First-principles data

GaZn2Ca [R-3m] (on the lattice of CaCu2Ga) was studied in DFT-r2SCAN, where its Debye temperature from elastic constants equals 300.8 K.

NbWMoS6 [P3m1] (+1.5% uniaxial strain along [11-20]) was studied in rVV10, where its N(E) within ~0.2 eV of EF equals 0.322 states/eV per atom, its elastic strain energy equals 2.261 meV atom⁻¹ and its stress along the uniaxial loading direction (positive for tension) equals 2.500 GPa.

Within DFT-r2SCAN, CuPtCo2 [P4mm] is found to have a N(E) within ~0.2 eV of EF of 0.582 states/eV per atom, a mean Fermi speed of 4.748 10⁵ m/s, a spin polarization ratio near the Fermi energy of -50.68 %, a largest local magnetic moment (spin contribution) of 2.078 μ_B and an orbital moment of the most magnetic element of 0.081 μ_B.

Within DFT-PBEsol, ZnHfO3 [R-3] is found to have an electron effective mass of 0.39 m_0.

Within PET-OMat-S (machine-learned potential), CrInO2 [C2/m] is found to have a VRH shear modulus G of 66.66 GPa, an isotropic Young's modulus in the Voigt–Reuss–Hill (VRH) scheme of 170.9 GPa, a ν_VRH of 0.282, a longitudinal sound speed in the polycrystalline material of 5.959 km/s, a vt (polycrystal) of 3.286 km/s and a Debye temperature from elastic constants of 459.4 K.

TiZrGe2Se2 [P4mm] was studied in PET-MAD-S 1.6 (machine-learned potential), where its E_form equals -1.02 eV atom⁻¹.

InTl5Au6Ba2 [Pm] was studied in OFR2, where its N(E) within ~0.4 eV of EF equals 0.399 states/eV per atom.

Sc7P3 [P63mc] was studied in DFT-PBEsol, where its volume per atom equals 19.0 Å3/atom.

Within r2SCAN+rVV10, COS [R3m] (-1% biaxial strain in the (10-10) plane) is found to have an elastic strain energy of 0.721 meV atom⁻¹ and a mean biaxial stress (tension positive) of -0.300 GPa.

Within SCAN, Sn4C2TeSe [P-6m2] (remark: doubtful: it includes the strain energy of another functional's geometry) is found to have an E_form of 0.68 eV atom⁻¹.

Sn6CuSb2 [P-62m] (on the lattice of CuIn6Sb2) was studied in DFT-r2SCAN, where its calculated Eg equals 0.00 eV.

Within DFT-PBEsol, SrRh2Ga2 [Fddd] is found to have a compression modulus of 87 GPa.

MoTiW2Te8 [P3m1] (+0.8% uniaxial strain along [1-100]) was studied in r2SCAN+rVV10, where its volume per atom equals 26.4 Å3/atom.

SrMgTi2N4 [P4mm] was studied in MACE-MPA-0+D3(BJ) (machine-learned potential), where its volume per atom equals 13.4 Å3/atom.

AuBaP [P-6m2] (+1.5% uniaxial strain along [0001]) was studied in DFT-PBEsol, where its volume per atom equals 25.1 Å3/atom.

Within DFT (LDA), SnFe3Se2 [P63/mmc] is found to have a N(E) within ~0.4 eV of EF of 0.785 states/eV per atom, a spin polarization ratio near the Fermi energy of -21.69 %, a VRH shear modulus G of 24.38 GPa, an isotropic Young's modulus in the Voigt–Reuss–Hill (VRH) scheme of 64.30 GPa, a C11 of 186.3 GPa and a C12 of 124.4 GPa.

Within EAM (force field), Co2FeTa2 [Immm] (remark: doubtful: it relaxed to a cell whose proportions differ from the given one's by over 8%) is found to have a compression modulus of 232 GPa.

FeLaSi3 [I4mm] (-1.5% uniaxial strain along [110]) was studied in DFT-r2SCAN, where its calculated Eg equals 0.00 eV.

Bi4Se3 [C2/m] was studied in PET-OMat-S (machine-learned potential), where its E_form equals -0.24 eV atom⁻¹.

Within DFT-HSE06, AuNb8 [I4/mmm] is found to have an E_form of -0.07 eV atom⁻¹.

Within DFT-PBEsol, Pt2Pu2Ge [P4/mbm] (remark: not the ground state) is found to have a C13 of 111.3 GPa, a C33 of 164.9 GPa, a C44 of 46.09 GPa, a largest local magnetic moment (spin contribution) of 4.616 μ_B, a ν_VRH of 0.375 and a longitudinal sound speed in the polycrystalline material of 3.265 km/s.

Within TPSS, Ti3AuIn2 [P4/mmm] is found to have a volume per atom of 18.1 Å3/atom.

γ-InSe [R3m] (-1% uniaxial strain along [1-100]) was studied in HSE06+D3, where its volume per atom equals 29.9 Å3/atom.

Within MACE-MPA-0 (machine-learned potential), anti-La2O3-type Mg3N2 (+1.5% biaxial strain in the (11-20) plane) is found to have a volume per atom of 11.8 Å3/atom.

Within DFT (LDA), Ir3Si2 [P-3m1] (-2% biaxial strain in the (0001) plane) is found to have a volume per atom of 13.8 Å3/atom.

Within GLLB-SC, SnHf5N8 [F-43m] is found to have an electron effective mass of 0.41 m_0.

Within PBEsol+D3(BJ), orthorhombic ZnGeN2 (+1% uniaxial strain along [001]) is found to have a calculated Eg of 1.88 eV. As measured, unstrained ZnGeN2 (Pna21) has a band gap of 3.2 eV (powder, diffuse reflectance at room temperature).

Within DFT-HSE06, NiAs-type MgTe (+2% uniaxial strain along [11-20]) is found to have a calculated Eg^dir of 2.598 eV, a directionally averaged hole effective mass (harmonic mean) of 0.304 m_0, an elastic strain energy of 2.019 meV atom⁻¹ and a stress along the uniaxial loading direction (positive for tension) of 1.182 GPa. As measured, unstrained MgTe (F-43m) has a band gap of 3.5 eV (quoted in the Experimental column of Table 1).

Within DFT-PBEsol, PtNi [R-3m] (spins alternating (10-11) planes) is found to have a total magnetic moment per atom of 0.00 μ_B/atom. In the lab, PtNi (disordered, Fm-3m) shows a saturation moment per atom of 0.25 μB (disordered, vibrating sample magnetometer).

Within r2SCAN+rVV10, C2N4O4S3 [C2/c] (-1% biaxial strain in the (001) plane) is found to have an electron effective mass of 2.73 m_0.

Cu8Ru [I4/mmm] was studied in MACE-MPA-0 (machine-learned potential), where its C44 equals 88.75 GPa, its ν_VRH equals 0.339, its longitudinal sound speed in the polycrystalline material equals 4.847 km/s, its vt (polycrystal) equals 2.394 km/s and its Debye temperature from elastic constants equals 346.6 K.

VSnNb2S8 [Pmm2] was studied in rVV10 (remark: doubtful), where its spin polarization ratio near the Fermi energy equals -17.43 %.